Computed values

When Ca1 N2 Zr1 (space group No. 74) is calculated with r²SCAN, the atomic volume is 13 A^3/atom.

We ran SCAN+rVV10 on the (010) surface of Cd1 N2 Si1 (space group No. 33) (10.0-Å-thick slab) and found that its electron affinity (EA) is 4.0 eV.

We ran r²SCAN+D3(BJ) on a two-dimensional (2D) nanosheet of Au1 Br1 Ga1 I3 (space group No. 1) (1-layer slab) and found that its harmonic mean of the directional hole effective masses is 1.372 m0.

When Cd4Hg3ZnS8 (space group Pm) is calculated with PET-MAD-S 1.6+D3(BJ) (machine-learned potential), the G_Hill is 15.12 GPa, the VRH-averaged elastic modulus E is 41.91 GPa and the Poisson's ratio (Voigt–Reuss–Hill average) is 0.387.

We ran HSE06 on the (110) surface of Ni1 Y2 Zn1 (space group No. 123) (12.1-Å-thick slab) and found that its work function Φ is 3.3 eV.

When the (110) surface of Hf2 Ir3 Mg1 (space group No. 123) (8.9-Å-thick slab) is calculated with r²SCAN (remark: doubtful), the density of states within about 0.2 eV of the Fermi energy is 0.469 states/eV per atom.

When the (10-10) surface of CaMgPt2Al2 (space group P-3m1) (7.6 Å film) is calculated with r²SCAN, the density of states within about 0.2 eV of the Fermi energy is 0.422 states/eV per atom.

We ran PBEsol on a neutral barium vacancy (V_{Ba}) in Ba2 O9 Ta5 (space group No. 123) (32-atom cell, chemical potentials of the pure elements) and found that its energy of formation is 3.0 eV.

When lead on the bismuth site (Pb_{Bi}) in Au4 Bi1 In1 Sb2 (space group No. 139) (1 of 4 replaced) is calculated with HSE06, the density of states within about 0.4 eV of the Fermi energy is 0.394 states/eV per atom.

We ran r²SCAN on the (110) surface of Fe4 Rh5 Zn1 (space group No. 123) (8.4-Å-thick slab) and found that its magnetization M is 1.8 μB/atom.

When the (001) surface of Bi3 Ga1 O6 (space group No. 14) (4.1-Å-thick slab) is calculated with LDA (remark: doubtful: the cell's symmetry or starting geometry may have kept it from a lower structure), the electron affinity (EA) is 3.2 eV.

We ran PBEsol+DMFT on the (100) surface of Cu2 O5 Y2 (space group No. 12) (5.7-Å-thick slab) and found that its theoretical band-gap energy is 0.4 eV.

When the (10-10) surface of Hf1 Mg1 Sc2 (space group No. 166) (5.5-Å-thick slab) is calculated with PBEsol, the surface formation energy is 1.4 J/m2.

We ran PBEsol on calcium on the gadolinium site (Ca_{Gd}) (site 2 of 3) in monoclinic gadolinia (space group No. 12) (1 of 12 replaced) and found that its lattice parameter along the a axis is 13.98 angstrom, its unit-cell edge length b is 3.533 angstrom, its cell length c is 8.690 angstrom, its mean distance between the dopant and its 7 nearest neighbours is 2.442 angstrom and its per-atom volume change ΔV/V0 is -0.307 %.

When iron on the manganese site (Fe_{Mn}) in MnSe (manganese(II) selenide) (space group No. 119) (1 of 16 replaced) is calculated with AM05, the cell spin magnetic moment is 1 μB and the maximum spin magnetic moment on a single atom is 4.114 μB.

As measured, PbMoO4 (I41/a) has a shear modulus of 24.5 GPa (wulfenite, single crystal, 298 K, isotropic average), a Young's modulus of 66 GPa, a C11 of 107.2 GPa (single crystal), a C12 of 63.2 GPa (experiment of Gabrielyan 1975), a C13 of 52.8 GPa (experiment of Coquin 1971) and a C33 of 91.7 GPa (single crystal). When wulfenite (lead(II) molybdate) is calculated with PET-OMat-S (machine-learned potential), the G_Hill is 22.85 GPa, the VRH-averaged elastic modulus E is 61.48 GPa, the stiffness matrix element C11 is 98.08 GPa, the stiffness matrix element C12 is 61.13 GPa, the stiffness matrix element C13 is 48.22 GPa and the stiffness matrix element C33 is 87.54 GPa.

When Au substituting for Ru (site 3 of 5) in Ru9Ir (space group P-6m2) (11.1% Au) is calculated with r²SCAN, the lattice parameter along the a axis is 2.722 angstrom, the cell length c is 21.79 angstrom, the mean distance between the dopant and its 12 nearest neighbours is 2.807 angstrom and the per-atom volume change ΔV/V0 is 3.040 %.

When the (10-11) surface of Fe1 Rh4 Si2 (space group No. 166) (6.9-Å-thick slab) is calculated with vdW-DF-C09, the work function Φ is 4.4 eV.

We ran HSE06 on Fe3 La1 O9 Sr2 (space group No. 164) and found that its magnetization M is 0.9 μB/atom.

When a neutral sulfur vacancy (V_{S}) in Cs1 S2 Sc1 (space group No. 166) (periodic cell with 28 atoms) is calculated with PBEsol (remark: doubtful: the moment doesn't fit the electron count, so bands are partly filled on this k-mesh), the cell spin magnetic moment is 1.543 μB and the maximum spin magnetic moment on a single atom is 0.099 μB.

We ran HISS on C1 Se1 Ti1 Zr1 (space group No. 186) and found that its density of states within about 0.4 eV of the Fermi energy is 0.204 states/eV per atom.

When a neutral silicon vacancy (V_{Si}) (site 2 of 4) in Ge5 Si2 (space group No. 8) (periodic cell with 42 atoms) is calculated with GFN1-xTB (tight binding), the theoretical occupied-unoccupied gap is 0.000 eV.

We ran r²SCAN on La3 Ni1 Pt2 Sn2 Zn1 (space group No. 38) and found that its density of states within about 0.2 eV of the Fermi energy is 0.608 states/eV per atom.

We ran HSE06 on cadmium on the zinc site (Cd_{Zn}) in Lu2 O4 Zn1 (space group No. 12) (1 of 4 replaced) and found that its theoretical widest band gap in the vicinity of the Fermi level is 4.032 eV and its theoretical occupied-unoccupied gap is 4.032 eV.